Calculated properties

Task: estimate the WC result for a (101) slab of Zr2Fe in I4/mcm (6.3 Å thin film).
Answer: near-Fermi-level density of states (DOS, window half-width ≈ 0.2 eV) 1.361 states/eV per atom

Q: What does HSE06@PBE give for Ge3Si13 in R3m?
A: The theoretical largest Eg near the Fermi energy is 0.917 eV and the theoretical gap between the highest occupied and lowest unoccupied levels is 0.917 eV.

Q: What does DFT (LDA) give for a Ge atom occupying a N lattice site in willemite-II Si3N4 in I-43d (on 1 of 16 sublattice sites) (remark: doubtful: it includes the strain energy of another functional's geometry)?
A: The ΔE_sub is 7.8 eV.

Q: What does DFT-PBEsol give for SrCu2Sb2 in P4/nmm?
A: The a is 4.520 Å and the c lattice constant is 10.66 Å.
When SrCu2Sb2 (P4/nmm) is measured, a = 4.516, c = 10.901 Å (CaBe2Ge2-type tetragonal, 300 K, powder XRD).

Q: What does DFT-r2SCAN give for Nb2CN in Imm2?
A: The near-Fermi-level density of states (DOS, window half-width ≈ 0.4 eV) is 0.488 states/eV per atom.

Task: estimate the DFT-r2SCAN result for clinocervantite (SbO2) (remark: doubtful: it includes the strain energy of another functional's geometry).
Answer: formation energy -1.6 eV/atom
As measured, Sb2O4 (phase not stated) has a formation enthalpy of -213 kcal/mol (298 K).

Q: What does DFT-r2SCAN give for Li2SeS in P63mc?
A: The mean atomic volume is 18 Å^3/atom.

Q: What does DFT-PBE give for the (10-10) surface of TiMoN2 in P-3m1 (7.4 Å film)?
A: The near-Fermi-level density of states (DOS, window half-width ≈ 0.2 eV) is 0.582 states/eV per atom.

Q: What does SevenNet-l3i5 (machine-learned potential) give for BaPbS2O6 in P21/m?
A: The shear sound speed (polycrystalline) is 1.791 km/s and the elastic Debye temperature θD is 233.5 K.

Task: estimate the DFT-PBE result for a (110) slab of θ-Al2O3 (11.4 Å thin film).
Answer: surface energy per unit area 1.9 J/m²
As measured, Al2O3 (phase not stated) has a mean surface energy of 0.905 J/m² (polycrystal).

Q: What does DFT-PBE give for Sn4Se5S3 in Cm (remark: doubtful: it includes the strain energy of another functional's geometry)?
A: The formation energy is -0.3 eV/atom.

Task: estimate the DFT-PBEsol result for Cd2In3GaO8 in R-3m.
Answer: a 6.457 Å and c lattice constant 15.47 Å

Task: estimate the DFT-PBE result for the (010) surface of FeCoNi in Imm2 (3.5 Å film) (remark: doubtful: it includes the strain energy of another functional's geometry).
Answer: surface energy per unit area 2.4 J/m²

Q: What does MACE-MPA-0 (machine-learned potential) give for a (10-10) slab of wurtzite MgTe (12.0 Å thin film)?
A: The surface energy per unit area is 0.3 J/m².

Task: estimate the DFT-PBE result for a (100) slab of B19 TiPd in Pmma (11.5 Å thin film).
Answer: near-Fermi-level density of states (DOS, window half-width ≈ 0.2 eV) 1.453 states/eV per atom

Task: estimate the DFT-PBEsol result for FePtNi2 in Imma.
Answer: net spin moment 1.2 μB per atom

Q: What does r²SCAN+D3(BJ) give for a neutral O interstitial in In5As4Sb in Cm (30-atom cell, from the pure elements) (remark: doubtful: it includes the strain energy of another functional's geometry)?
A: The defect formation enthalpy ΔHf is -1.0 eV.

Task: estimate the DFT-PBE result for In substituting for Pd in PdNiSi2 in P21/m (1 in 8).
Answer: a 5.394 Å, lattice parameter b 3.509 Å, c lattice constant 5.944 Å, average distance from the dopant site to its 10 nearest neighbors 2.753 Å and relative change in mean atomic volume 2.719 %

Q: What does DFT-PBEsol give for the neutral O interstitial in Zr3CN in R-3 (cell size N_atoms = 30)?
A: The largest host-atom relaxation distance is 0.078 Å.

Q: What does DFT-PBEsol give for a neutral vacant Ga site (site 4 of 9) in YIn2Ga9N12 in P1 (cell size N_atoms = 24)?
A: The net spin magnetic moment per cell is 3.001 μ_B and the maximum site-projected spin moment is 0.484 μ_B.

Q: What does PET-OMAD-S (machine-learned potential) give for Ta substituting for Hf in HfZrS3Te in P3m1 (1 in 4) (remark: doubtful: it includes the strain energy of another functional's geometry)?
A: The ΔE_sub is 2.1 eV.

Task: estimate the DFT-PBEsol result for the (001) surface of TaW6 in C2/m (7.0 Å film).
Answer: theoretical bandgap energy 0.0 eV

Q: What does DFT-PBE give for a (010) slab of ScVGe2Si2 in Amm2 (3.6 Å thin film)?
A: The near-Fermi-level density of states (DOS, window half-width ≈ 0.2 eV) is 0.863 states/eV per atom.

Q: What does revPBE give for HfZr3O8 in Pmm2?
A: The theoretical largest Eg near the Fermi energy is 4.159 eV and the theoretical gap between the highest occupied and lowest unoccupied levels is 4.159 eV.

Task: estimate the PBE+D3(BJ) result for Cl substituting for Br (next to 6 Sb) in Sb4As3Br3 in P-1 (1 in 9).
Answer: near-Fermi-level density of states (DOS, window half-width ≈ 0.4 eV) 0.193 states/eV per atom

Q: What does PBE+D3(BJ) give for a two-dimensional (2D) nanosheet of WSSe in R3m (N = 2 layers) (remark: doubtful)?
A: The valence band maximum below the vacuum level is 4.3 eV.

Q: What does DFT-PBEsol give for LaBi3Al4O12 in Im-3m (remark: doubtful: the cell and its end members may not have kept one structure)?
A: The mixing energy relative to LaAlO3 and BiAlO3 in the Pm-3m structure is -2.457 meV atom⁻¹.

Q: What does DFT-PBE give for a neutral vacant Ge site in Li2Be2GeS in P4mm (pure-element reservoirs, 24-atom supercell)?
A: The defect formation enthalpy ΔHf is 2.6 eV.

Task: estimate the MACE-MPA-0 (machine-learned potential) result for YSc2In2N5 in C2/m (remark: without LO-TO splitting).
Answer: highest-frequency Γ mode without LO–TO splitting 538 cm-1

Task: estimate the WC result for a neutral vacant Cd site (next to 2 S and 2 Se) in Cd3S2Se in Imm2 (pure-element reservoirs, 30-atom supercell) (remark: doubtful: it includes the strain energy of another functional's geometry).
Answer: defect formation enthalpy ΔHf 3.5 eV

Task: estimate the revPBE result for Al substituting for Si (site 2 of 2) in GeSi5N8 in I-4 (1 in 10).
Answer: theoretical largest Eg near the Fermi energy 3.190 eV and theoretical gap between the highest occupied and lowest unoccupied levels 0.000 eV

Task: estimate the MACE-MPA-0 (machine-learned potential) result for Cu4OS in P-43m.
Answer: mean atomic volume 17 Å^3/atom